Simulation summary

* monoclinic Li2GaAlO4 in C2/m, +2% (001) biaxial strain, out-of-plane dimension fixed: PBE0@PBE computed band-gap energy 6.70 eV
* TiMoSe4, 2D slab, constrained to the WMoSe4 lattice: PBEsol vacuum work function 5.49 eV
* monoclinic YSc2InN4 in P2/m, (001) in-plane biaxial strain of +0.75%: PBEsol longest N bond length in the first coordination shell 2.403 Å, perpendicular strain ε_⊥ along the (001) normal -0.374 %
* hexagonal MoReSe4 in P-6m2: rev-vdW-DF2 formation energy -0.38 eV atom⁻¹
* orthorhombic strontium zinc oxide in Pnma: r2SCAN cell volume per atom 13.7 Å3/atom; vs measured: volume 13.90 Å³/atom (diffraction)
* monoclinic SnHf2SiO8 in P2: MS2 (remark: doubtful) directional harmonic mean hole mass ⟨1/m_h*⟩⁻¹ 1.930 m0
* CsCl-type TiRu, at p = 4.5 GPa: PBE (remark: without LO-TO splitting) ω_max(Γ) 228 1/cm
* tetragonal SrCuSnO4 in I4mm: MACE-MPA-0 (machine-learned potential) lowest ω_opt(Γ) (< 0 if imaginary) -121.0 1/cm
* MgTiO3 in Pm-3m: SCAN formation energy -2.82 eV atom⁻¹; vs measured: MgTiO3 (R-3): formation enthalpy -1571.1 kJ/mol (298 K)
* GeTe2 in P3221: PBE+D3(BJ) cell volume per atom 31.0 Å3/atom
* trigonal CdSiMoO6 in P312, under uniaxial strain of +2.4% in the [1-100] direction: PBEsol ΔE vs. the undeformed cell 3.692 meV/atom, tension-positive uniaxial stress 4.529 GPa
* Na4PbO4 in P-1: PBE0@PBE computed E_g^dir 3.549 eV